DFT results

r²SCAN+U gives IrV3O9 (C2/c) a magnetic moment of 0.00 Bohr magnetons per atom.
r²SCAN+rVV10 predicts that AgS2 (Pa-3, No. 205) has a rigidity modulus of 23 GPa and a Young's modulus of 62 GPa.
r²SCAN+rVV10 gives B20 osmium monosilicide a calculated VBM–CBM gap of 0.61 eV. Experiment gives it a band gap of 0.34 eV (direct).
r²SCAN+rVV10 gives ordered AgTe0.5Se1.5 (Cc, No. 9) a rigidity modulus of 18 GPa and a Young's modulus of 43 GPa.
r2SCAN predicts that MoZrGe (Pnma, No. 62) has a bulk modulus B of 179 GPa.
r²SCAN+rVV10 predicts that AuBiSb (C2) has an E_f of 0.02 eV atom⁻¹.
r2SCAN predicts that V8NbZr3Ca4O32 (I-42m, No. 121) has a mass per unit volume of 4.01 g/cc, an energy relative to the most stable decomposition products of 26 meV/atom and a cohesive energy of 6.33 eV atom⁻¹.
an estimate of Ce³⁺'s light (r²SCAN+U ΔSCF and a learned potential's force constants) predicts that BaSiN2 (Cmce, No. 64) has an estimated Ce³⁺ Stokes shift of 0.27 eV and an estimated spectral width of each of the two luminescence bands of trivalent cerium at 300 K of 207 meV.
r2SCAN predicts that USn2 (Cmmm) has an E_f of -0.32 eV atom⁻¹.
r2SCAN gives a (211)-oriented surface of MgBiLiO4 (Imma, No. 74) a specific surface energy of 0.96 J/m2.
r2SCAN predicts that a (131)-oriented surface of Zr3SiN (Cmcm, No. 63) has a specific surface energy of 2.01 J/m2.
the study of adsorption in HSE06+D4 (starting from r²SCAN's structures) gives a (0001)-oriented surface of Hf2YB6 (P6/mmm, No. 191) a ΔE_ads of H (HSE06-D4) of -1.29 eV.